formula, space group, functional, equilibrium volume at 300 K (r2SCAN + phonons) [Å³/atom], observed
Nb10C7, C2/m, "r2SCAN, at 300 K with vibrations", 13.11, -
orthorhombic Co₂CaO₄, No. 62, "r2SCAN, at 300 K with vibrations", 9.41, -
orthorhombic Ga₃Fe₅Ge₂, No. 63, "r2SCAN, at 300 K with vibrations", 13.97, -
orthorhombic AlZnPS, No. 25, "r2SCAN+rVV10, at 300 K with vibrations", 20.00, -
orthorhombic AlBa₂LiGe₂, No. 72, "r2SCAN+rVV10, at 300 K with vibrations", 27.03, -
benitoite (TiBaSi₃O₉), -, "r2SCAN, at 300 K with vibrations", 13.52, volume = 13.31 Å³/atom (diffraction)
cubic MgLiP, No. 215, "r2SCAN, at 300 K with vibrations", 18.61, -
orthorhombic Zn₄YCa₃, No. 38, "r2SCAN, at 300 K with vibrations", 25.61, -
Hf2Se3, Cc, "r2SCAN, at 300 K with vibrations", 22.81, -
double perovskite ReBa₂LiO₆, No. 225, "r2SCAN, at 300 K with vibrations", 13.68, -
zinc blende MgTe, -, "r2SCAN, at 300 K with vibrations", 34.05, MgTe (P63mc): volume = 32.42 Å³/atom (diffraction)
orthorhombic Ga₃LaBaO₇, No. 35, "r2SCAN, at 300 K with vibrations", 15.22, -